Hf4VRuN4 [Cm]
functional: r2SCAN
V/N: 12.5 Å3/atom

Mo<sub>4</sub>VN<sub>4</sub> [No. 87]
functional: PET-OMat-S (machine-learned potential)
V/N: 10.4 Å3/atom

C<sub>24</sub>H<sub>15</sub>F<sub>6</sub>O<sub>8</sub>PTe<sub>8</sub> [No. 2]
functional: rVV10
V/N: 13.2 Å3/atom

Sr4Zr3O10 [I4/mmm], +1% uniaxial strain along [100]
functional: PBEsol
V/N: 14.7 Å3/atom

NaYCo<sub>4</sub>O<sub>8</sub> [No. 216], biaxial ε<sub>∥</sub> = -3%, (001) plane
functional: PBEsol
V/N: 10.2 Å3/atom

rock-salt MgO
functional: LDA
V/N: 9.0 Å3/atom
observed: volume 9.28 Å³/atom (77 K, diffraction)

Mn6FeAlO2 [Fm-3m]
functional: PET-OMat-S (machine-learned potential)
V/N: 16.3 Å3/atom

InGa<sub>3</sub>Sb<sub>2</sub>As<sub>2</sub> [No. 156], +1.2% axial strain in the [1-100] direction
functional: r2SCAN
V/N: 27.5 Å3/atom

MgAu<sub>2</sub>SiSe<sub>4</sub> [No. 121]
functional: PET-OMat-S (machine-learned potential)
V/N: 25.5 Å3/atom

Pd5Cd [C2/m]
functional: PBEsol
V/N: 15.1 Å3/atom

AgAu<sub>5</sub>In<sub>4</sub>Sb<sub>4</sub> [No. 2], biaxial ε<sub>∥</sub> = +0.5%, (100) plane
functional: r2SCAN
V/N: 24.2 Å3/atom

Hf<sub>3</sub>Co<sub>2</sub>Ni<sub>2</sub>Si<sub>5</sub> [No. 25], at 4 gigapascals
functional: PBEsol
V/N: 14.7 Å3/atom

Ti<sub>2</sub>ZnN MAX phase, biaxial ε<sub>∥</sub> = +2%, (0001) plane
functional: BEEF-vdW
V/N: 13.7 Å3/atom

MgPd<sub>6</sub>Ga [No. 123]
functional: r2SCAN
V/N: 15.0 Å3/atom

C22H12S2 [P21], at 4 GPa
functional: SevenNet-0+D3(BJ) (machine-learned potential)
V/N: 8.4 Å3/atom
observed: C22H12S2 (P21) at ambient pressure: volume 10.66 Å³/atom (293 K, diffraction)

Na<sub>2</sub>LiSbS<sub>4</sub> [No. 5]
functional: PBEsol
V/N: 23.6 Å3/atom

Li<sub>2</sub>Ta<sub>2</sub>SeTe<sub>3</sub> [No. 156], at 4 gigapascals
functional: PBEsol
V/N: 19.7 Å3/atom

MgC2 [P42/mnm], +3% biaxial strain in the (100) plane
functional: HSE06
V/N: 13.0 Å3/atom

MgZrCoIn [No. 129]
functional: PET-OMat-S (machine-learned potential)
V/N: 18.6 Å3/atom

Lu3InC [Pm-3m], +1.6% biaxial strain in the (110) plane
functional: WC
V/N: 21.5 Å3/atom

Al<sub>5</sub>BNP<sub>3</sub>As<sub>2</sub> [No. 6], biaxial ε<sub>∥</sub> = +2%, (100) plane
functional: r2SCAN
V/N: 18.2 Å3/atom

Ru<sub>3</sub>Co [No. 71]
functional: MACE-MPA-0 (machine-learned potential)
V/N: 13.4 Å3/atom

VNb<sub>5</sub>Sn<sub>2</sub> [No. 115], biaxial ε<sub>∥</sub> = -0.8%, (100) plane
functional: PET-OMat-S (machine-learned potential)
V/N: 18.3 Å3/atom

LaLuNi<sub>4</sub>Ga<sub>2</sub> [No. 187]
functional: HSE12s
V/N: 16.8 Å3/atom

MgPd<sub>4</sub>Ag<sub>4</sub> [No. 139]
functional: PBEsol
V/N: 15.6 Å3/atom

FePt<sub>4</sub>PdAs [No. 123]
functional: SevenNet-0 (machine-learned potential)
V/N: 15.8 Å3/atom

Sr<sub>2</sub>Cu<sub>2</sub>CdGe<sub>3</sub> [No. 38]
functional: r2SCAN
V/N: 21.8 Å3/atom

Y5NiSe4 [I4/m], +2.4% biaxial strain in the (001) plane
functional: MACE-MPA-0 (machine-learned potential)
V/N: 25.2 Å3/atom

CaH2S2 [P-3m1]
functional: r²SCAN+rVV10
V/N: 19.0 Å3/atom

Rb<sub>3</sub>KSr<sub>2</sub>Pb<sub>2</sub> [No. 6]
functional: PBEsol
V/N: 51.2 Å3/atom

MgSc<sub>2</sub>HfO<sub>6</sub> [No. 187]
functional: SevenNet-l3i5 (machine-learned potential)
V/N: 12.3 Å3/atom

Mo<sub>3</sub>GeSi<sub>5</sub> [No. 107], biaxial ε<sub>∥</sub> = +1%, (110) plane
functional: PBEsol
V/N: 13.8 Å3/atom